First-principles data

We ran optB86b-vdW on Cl1 I1 Sn1 (Pnma) and found that its mean atomic volume is 31.1 Å3/atom. When Pt1 S1 Sb1 (P213) is calculated with r2SCAN+rVV10, the mean atomic volume is 20.0 Å3/atom. We ran r2SCAN meta-GGA on KZnVO4 (Cc) and found that its mean atomic volume is 16.2 Å3/atom. We ran r2SCAN meta-GGA on Cl4 Na1 Tl1 (P4/nbm) and found that its mean atomic volume is 29.2 Å3/atom. We ran r2SCAN meta-GGA on Ag2 K1 O4 V1 (I-42m) and found that its mean atomic volume is 15.2 Å3/atom. When Ba2Cu3P4 (Ibam) is calculated with r2SCAN meta-GGA, the mean atomic volume is 19.9 Å3/atom. When lithium hexafluoroferrate(III) (C2) is calculated with r2SCAN+U, the mean atomic volume is 10.2 Å3/atom. When TiOF2 (C2/m) is calculated with r2SCAN meta-GGA, the mean atomic volume is 12.8 Å3/atom. We ran r2SCAN meta-GGA on Cu2 Ge2 Y1 (I4/mmm) and found that its mean atomic volume is 16.7 Å3/atom. We ran r2SCAN+D4 on hexaiododisilane (R-3) and found that its mean atomic volume is 42.5 Å3/atom. Measurements on SiI3 (R-3) find a volume of 40.90 Å³/atom (173 K, diffraction). When Cs2 Te2 (Pbam) is calculated with r2SCAN+rVV10, the mean atomic volume is 43.8 Å3/atom. When O4 Sn1 Ti1 (Cmmm) is calculated with r2SCAN meta-GGA, the mean atomic volume is 11.2 Å3/atom.